EuIrP (P213): calculated and measured properties

Lattice constant a: calculated: PBE+U 6.336 Å | lab: 6.272 Å (single crystal, single-crystal X-ray diffraction)